First-principles data

- monoclinic Co5Fe(001) [P2/m, #10], t_film = 6.0 Å: PBEsol density of states within about 0.2 eV of the Fermi level 1.028 states/eV per atom, spin polarisation near the Fermi level -71.32 %, largest spin moment on one atom 2.520 μB
- tetragonal ordered KTa0.5Nb0.5O3 [P4mm, #99], neutral Va(O) (next to 1 Nb), 30-atom supercell, referenced to the pure elements: PBE formation energy 5.63 eV
- α-Al2O3 [R-3c], (0001) surface, 8.7 Å film: r2SCAN+D4 (remark: doubtful: it includes the strain energy of another functional's geometry) surface energy 2.01 J/m²; vs experimental value: Al2O3 (R-3c): mean surface energy = 1 J/m² (from equilibrium with liquid nickel, sessile drop)
- trigonal Sn2GeSeTe2 [P3m1, #156], P(Te) (next to 3 Ge and 3 Sn), 1 out of 8: SevenNet-l3i5 (machine-learned potential) substitution energy 0.48 eV
- CuPt-ordered Ga0.5Al0.5As(11-20), t_film = 4.0 Å: LDA ionization energy 5.54 eV
- hexagonal W2TaN3 [P-6m2, #187], neutral Va(N) (next to 3 Ta and 3 W), simulation box of 24 atoms: PBE mean outward shift of the defect site's first shell of neighbours -0.018 Å, largest shift of a host atom 0.071 Å
- PtMnSb, (110)-oriented slab, approximately 11 Å thick, with Cu on the outermost Mn sites: PBE mean distance to the nearest neighbour 2.613 Å, height between the outermost atoms 9.123 Å, distance from a replaced site to the nearest atom of the rest of the film 2.591 Å
- monoclinic Al3Ga2InSb6(100) [C2, #5], t_film = 20.0 Å: PBE mean distance to the nearest neighbour 2.699 Å, distance between the film's outermost nuclei 18.63 Å, shortest distance between two atoms 2.665 Å
- monoclinic Cd2CaC3N6(010) [C2/m, #12], t_film = 10.7 Å: CHGNet 0.3.0 (machine-learned potential) surface energy 0.22 J/m²
- monoclinic ordered Sn0.5Si2Ge1.5C [Cm, #8], Bi(Ge) (site 3 of 3), 1 out of 9: r2SCAN substitution energy 1.82 eV
- monoclinic ZnS (zinc(II) sulfide) [Cm, #8], neutral Va(S) (site 4 of 7), 42-atom supercell, Zn-rich conditions: PET-OMat-S+D3(BJ) (machine-learned potential) formation energy 2.10 eV
- NiZrP2 [P4/nmm]: PBE calculated band gap 0.00 eV
- GaAl3S6 [Cm], (010) surface, 7.2 Å film: vdW-DF ionization energy 5.83 eV
- perovskite potassium magnesium trifluoride [Pm-3m, #221], neutral Va(K), 40-atom supercell, referenced to the pure elements: PBE+D3 (remark: doubtful: it includes the strain energy of another functional's geometry) formation energy 7.10 eV
- tetragonal RuHfSr2O6 [I4/m, #87]: PW91 formation energy -2.82 eV per atom
- tetragonal Si2CGe [P-4m2, #115]: r2SCAN density of states within about 0.4 eV of the Fermi level 0.150 states/eV per atom
- monoclinic aluminium niobate: HSE06@PBE calculated smallest direct gap 5.821 eV
- orthorhombic ZrHfN(100) [Cmmm, #65], t_film = 7.5 Å: SevenNet-0 (machine-learned potential) surface energy 1.63 J/m²
- rock-salt magnesium sulphide(110) [Fm-3m, #225], t_film = 11.0 Å: PW91 calculated smallest direct gap 1.798 eV
- rhombohedral GaAgNBr(11-20) [R3m, #160], t_film = 10.0 Å: PBEsol electron affinity 5.54 eV
- B3AlN4 [P3m1], (11-20) surface, 5.4 Å film: LDA calculated band gap 2.40 eV
- rhombohedral ordered Mg0.5Zn0.5O(10-10) [R-3m, #166], t_film = 4.4 Å: PBE+D3 (remark: doubtful: it includes the strain energy of another functional's geometry) surface energy 2.17 J/m²
- rhombohedral SnGaCo3S2 [R-3m, #166], Zn(Ga), 1 out of 4: PBEsol substitution energy 0.53 eV
- monoclinic Fe2Re2HfMg [Pm, #6], neutral Va(Fe) (site 1 of 3), 36-atom supercell, referenced to the pure elements: r2SCAN (remark: doubtful: it includes the strain energy of another functional's geometry) formation energy 2.12 eV
- hexagonal ordered Hf0.5Zr0.5(11-20) [P-6m2, #187], t_film = 16.1 Å: PBE calculated band gap 0.00 eV
- trigonal ordered Cd0.5Zn0.5S(11-20) [P3m1, #156], t_film = 5.9 Å: HSE03 calculated band gap 3.19 eV
- monoclinic Al9NbTa2 [C2/m, #12]: PET-OMat-S (machine-learned potential) (remark: without LO-TO splitting) highest zone-center phonon 382 cm⁻¹
- orthorhombic Nb2O5 (niobia) [Pbam, #55]: PBE volume 17.7 Å³ per atom; vs experimental value: Nb2O5 (C2/c): volume = 11.91 Å³/atom (diffraction)
- hexagonal MoN (molybdenum mononitride) [P6_3/mmc, #194], neutral Va(N), simulation box of 32 atoms: PBE density of states within about 0.4 eV of the Fermi level 0.429 states/eV per atom
- Al [Fm-3m], (001) surface, 8.0 Å film: optB88-vdW work function 4.40 eV; vs experimental value: work function = 4.41 eV (fcc, (001) face)
- 4H-copper(0001), t_film = 4.2 Å: PBE surface energy 1.26 J/m²; vs experimental value: Cu (Fm-3m): mean surface energy = 1.72 J/m² (polycrystal)
- rhombohedral SnSb2S2Te2 [R-3m, #166]: PET-OMat-S (machine-learned potential) formation energy -0.07 eV per atom